- Sr2Mn2O5 (Pbam), (010) in-plane biaxial strain of -0.75%: DFT (r2SCAN) (remark: not the ground state) lattice constant a 5.487 Å, lattice constant b 10.93 Å, lattice constant c 3.778 Å, density 5.353 g/cm³, mean distance to the nearest neighbour 2.060 Å, shortest distance from O to its first shell of neighbours 1.889 Å [experiment: Sr2Mn2O5 (Pbam): a = 5.523, b = 10.761, c = 3.811 Å (diffraction, on the paper's own axes)]
- Al2AsSb (C222): PW91 hole mass (harmonic mean over directions) 0.210 m_e
- SnGe3 (P-3m1): DFT-PBEsol volume 25.7 Å³/atom
- TlBi (Pm-3m), at 0.5 GPa: RPBE density of states within about 0.2 eV of the Fermi level 0.540 states/eV per atom, mean Fermi velocity 11.77 10⁵ m/s